Formula & Symmetry & Case & Functional & Remark & Result & experimental value \\
\hline
Ge$_3$Si$_3$N$_8$ & No. 174 & +2% biaxial strain in the (0001) plane, other dimensions held & PET-OMAD-S (machine-learned potential) & without LO-TO splitting & highest-frequency Γ mode without LO–TO splitting 921 1/cm & - \\
WRu3O8 & Pmmm & +1% biaxial strain in the (001) plane, other dimensions held & LDA & - & DOS within ~0.4 eV of E$_F$ 0.715 states/eV per atom; strain energy 5.017 meV/atom; average of the two in-plane principal stresses (tension taken as positive) 7.344 GPa & - \\
C$_3$Si$_5$ & No. 15 & - & PBE & - & average distance from the C site to its 4 nearest neighbors 1.883 Å & - \\
Hf$_3$Ge$_3$N$_8$ & No. 146 & - & BLYP & - & electron effective mass m* 0.34 m₀ & - \\
SnGe (tin germanide) & No. 166 & +2.25% uniaxial strain along [11-20] & PBE & - & DOS within ~0.2 eV of E$_F$ 0.062 states/eV per atom; strain energy 3.108 meV/atom; longitudinal stress in uniaxial tension (+) or compression (−) 1.540 GPa & - \\
ZrTi$_3$O$_8$ (zirconium titanium oxide) & No. 8 & -3% biaxial strain in the (010) plane & SevenNet-0+D3(BJ) (machine-learned potential) & - & strain energy 20.96 meV/atom; average of the two in-plane principal stresses (tension taken as positive) -9.726 GPa & - \\
GeBi$_4$Te$_7$ & No. 164 & - & LDA & doubtful: it includes the strain energy of another functional's geometry & enthalpy of formation -0.17 eV per atom & formation enthalpy -191 kJ/mol \\
In$_2$AlP$_2$As & No. 156 & - & r2SCAN & - & calculated density 4.405 g/cm³; average distance from each atom to its closest neighbor 2.477 Å; cell length a 4.114 Å; c lattice constant 10.12 Å; average distance from the Al site to its 4 nearest neighbors 2.442 Å & - \\
GeBi$_3$SbS$_7$ & No. 156 & - & rev-vdW-DF2 & - & electron effective mass m* 0.22 m₀ & - \\
Si$_6$C$_5$Ge & No. 8 & - & PBE & - & shortest C–X distance (X in the first shell) 1.860 Å; maximum first-shell bond length around carbon 2.018 Å & - \\
NbRu2Ir & Fm-3m & - & SevenNet-0 (machine-learned potential) & - & volume per atom 14.9 Å³ per atom & - \\
Hf$_3$ZrS$_7$Se & No. 8 & +1.2% uniaxial strain along [010] & PET-OMat-S+D3(BJ) (machine-learned potential) & - & volume per atom 22.1 Å³ per atom & - \\
B$_2$NP & No. 35 & at 3 GPa & GFN1-xTB (tight binding) & - & volume per atom 11.6 Å³ per atom & - \\
wurtzite CdS & P63mc & - & PET-MAD-S 1.6 (machine-learned potential) & - & G$_{VRH}$ 14.89 GPa; E$_{Hill}$ 41.32 GPa; elastic tensor component C$_{11}$ 83.55 GPa; elastic tensor component C$_{12}$ 54.67 GPa; elastic tensor component C$_{13}$ 46.12 GPa; elastic tensor component C$_{33}$ 90.25 GPa & shear modulus 15 GPa, Young's modulus 42 GPa (hexagonal, polycrystal, 293 K), C11 84.3 GPa (wurtzite), C12 53.2 GPa, C13 47.5 GPa (hexagonal, single crystal, 298 K), C33 93.8 GPa \\
Sb$_2$Se$_2$Te & - & two-dimensional structure, +1.5% biaxial strain in its plane & PBE & - & strain energy 3.322 meV/atom; average in-plane stress (tensile positive) 1.195 N/m & - \\
Zr$_2$TaN$_3$ (zirconium tantalum nitride) & No. 164 & - & MS2 & - & DOS within ~0.2 eV of E$_F$ 0.368 states/eV per atom & - \\
Ni$_3$AuSi$_6$ (nickel gold silicide) & No. 166 & - & PBE & - & cell length a 3.775 Å; c lattice constant 34.00 Å & a = 3.769, c = 33.87 Å (single crystal, single-crystal X-ray diffraction) \\
SnPbSi$_2$Ge$_4$ & No. 82 & +2% biaxial strain in the (001) plane & r2SCAN & - & cell length a 6.002 Å; c lattice constant 11.45 Å; calculated density 5.416 g/cm³; average distance from each atom to its closest neighbor 2.496 Å; shortest Si–X distance (X in the first shell) 2.425 Å; maximum first-shell bond length around silicon 2.437 Å & - \\
Ga2AlNAs2 & I-4m2 & - & PBE & doubtful & G$_{VRH}$ 44.77 GPa; E$_{Hill}$ 113.5 GPa; elastic tensor component C$_{11}$ 147.9 GPa; elastic tensor component C$_{12}$ 40.15 GPa; elastic tensor component C$_{13}$ 58.13 GPa; elastic tensor component C$_{33}$ 123.4 GPa & - \\
wurtzite gallium phosphide & - & - & HSE06 & - & calculated band gap 2.22 eV & GaP (P63mc): band gap 2.19 eV (nanostructure, film, 10 K, photoluminescence excitation) \\
HfCrN (hafnium chromium nitride) & No. 65 & - & LDA & - & net magnetization 0.00 μ_B/atom & - \\
Pb$_3$ZrSn$_2$O$_9$ (lead zirconium tin oxide) & No. 65 & - & r2SCAN+rVV10 & - & electron effective mass m* 0.32 m₀ & - \\
CuPt-ordered InGaSb2 & R3m & - & PBE & - & bulk modulus 39 GPa & - \\
Al$_3$PAs$_2$ & No. 44 & - & LDA & - & enthalpy of formation -0.54 eV per atom & - \\
MgZnTi$_2$O$_6$ (magnesium zinc titanium oxide) & No. 146 & -0.5% biaxial strain in the (0001) plane & PBE & - & cell length a 5.083 Å; c lattice constant 14.11 Å; calculated density 4.439 g/cm³; average distance from each atom to its closest neighbor 1.913 Å; shortest Zn–X distance (X in the first shell) 2.039 Å; maximum first-shell bond length around zinc 2.257 Å & - \\
Sn3Ge2SiN8 & C2/m & +2% uniaxial strain along [001], other dimensions held & PET-OMat-S (machine-learned potential) & - & strain energy 5.518 meV/atom; longitudinal stress in uniaxial tension (+) or compression (−) 7.550 GPa & - \\
intermetallic CrVBi$_2$ & No. 164 & +1.6% biaxial strain in the (0001) plane & PBEsol & - & net magnetization 1.19 μ_B/atom & - \\
Si4GeSn3 & P2 & +3% uniaxial strain along [010] & r2SCAN & - & volume per atom 25.8 Å³ per atom & - \\
intermetallic EuY$_2$Ni & No. 62 & - & PBE+U & - & net magnetization 1.89 μ_B/atom & - \\
B82 Ni$_2$In & - & - & LAK & doubtful: it includes the strain energy of another functional's geometry & enthalpy of formation 0.08 eV per atom & - \\
GdV2Ge2 & I4/mmm & - & LDA (VWN) & - & net magnetization 1.41 μ_B/atom & - \\
barium orthostannate (Ba$_2$SnO$_4$) & No. 62 & at 6 GPa & PET-OMat-S (machine-learned potential) & - & volume per atom 17.9 Å³ per atom & Ba2SnO4 (I4/mmm) at ambient pressure: volume 16.17 Å³/atom (diffraction) \\